## Al3 In1 Mg3 O12 Sc2 in Cm, monoclinic
DFT-LDA results
remark: doubtful: it includes the strain energy of another functional's geometry
mixing enthalpy with respect to R3m InAlMgO4 and R3m ScAlMgO4: 12.93 meV/atom

## ordered In0.5Al0.25Ga0.25N in Pm, monoclinic, In_Ga^0 center, 32-atom cell
DFT (PBE) results
calculated widest band gap in the vicinity of the Fermi level: 1.102 eV
calculated energy separation between the highest filled and lowest empty states: 1.102 eV

## GeBi2Te4 in R-3m, sheet, 2 layers
r2SCAN meta-GGA results
calculated electronic band gap: 0.85 eV
expt.: bulk GeBi2Te4 (R-3m): band gap 0.2 eV

## (0001)-oriented trigonal tellurium surface in P3121, trigonal, 4.0 Å film
PET-OMat-S (machine-learned potential) results
E_surf: 0.31 J m⁻²

## Br3 Cl3 Cs2 Ti1 in R3m, rhombohedral
HSE06 hybrid DFT results
calculated direct band gap: 2.942 eV

## WMoS4 in P-6m2, neutral S vacancy (next to 3 Mo), under +2.25% of biaxial strain in the (0001) plane, 24-atom cell
r2SCAN meta-GGA results
calculated energy separation between the highest filled and lowest empty states: 0.035 eV

## PtCu5 in P-3m1
MACE-MPA-0 (machine-learned potential) results
G_H: 58.09 GPa
Young's modulus (Voigt–Reuss–Hill average): 154.7 GPa
second-order elastic constant C11: 263.1 GPa
second-order elastic constant C12: 117.4 GPa
second-order elastic constant C13: 92.90 GPa
second-order elastic constant C33: 245.4 GPa

## (010)-oriented ordered Zr0.5Ti0.5Si surface in P21/m, monoclinic, 7.4 Å film
DFT (PBEsol) results
E_surf: 2.07 J m⁻²

## Ge1 O4 Pb1 in Cmmm, orthorhombic, Sb_Pb center, 1 in 4
PBE+D3 results
remark: doubtful: it includes the strain energy of another functional's geometry
substitution energy E_sub: -1.27 eV

## Pt2 Se6 Zr1 in P-3m1, trigonal, As_Se center (site 2 of 3), 1 in 24
r2SCAN+D3(BJ) results
substitution energy E_sub: 0.57 eV

## (10-10)-oriented ruthenium surface, 7.1 Å film
DFT (PBEsol) results
WF: 4.67 eV
expt.: work function 4.6 eV (single crystal, (10-10) face, recommended from several methods)

## (11-20)-oriented Ge3 S1 Se1 Te1 surface in P3m1, trigonal, 4.0 Å film
AM05 results
remark: doubtful: it includes the strain energy of another functional's geometry
E_surf: 0.18 J m⁻²

## Al1 Co2 Ni1 in I4/mmm, tetragonal
DFT (PBE) results
density of states within about 0.4 eV of the Fermi energy: 1.131 states/eV per atom
near-E_F spin polarization: -66.06 %
maximum local spin moment: 1.390 Bohr magnetons

## Ag1 Cl1 O4 Pb4 in P4/n, tetragonal
rev-vdW-DF2 results
cell parameter a: 8.252 Å
c: 6.301 Å
ρ: 8.019 g cm⁻³
average nearest-neighbour interatomic distance: 2.296 Å
average spacing between adjacent layers: 6.301 Å
expt.: a = 8.197, c = 6.257 Å (diffraction)

## ordered Hf0.5Zr0.25Ti0.25O2 in P-42m, tetragonal, Ti_i^0 center, 24-atom cell, from the pure elements
SevenNet-l3i5+D3(BJ) (machine-learned potential) results
formation enthalpy: 2.01 eV

## MgCdO2 in P4/mmm, (110) surface, 6.9 Å film
HSE06@PBE results
valence band maximum below the vacuum level: 5.39 eV